LAK run on Au2Nb (P6/mmm) finished: lattice parameter along the a axis = 4.737 Å, lattice parameter c = 2.792 Å; vs observed: a = 4.63, c = 2.73 Å (diffraction)
r²SCAN+D3 run on HgIn2Se4 (I-4) finished: lattice parameter along the a axis = 5.886 Å, lattice parameter c = 11.581 Å; vs observed: a = 5.764, c = 11.8 Å (defect chalcopyrite, 298 K)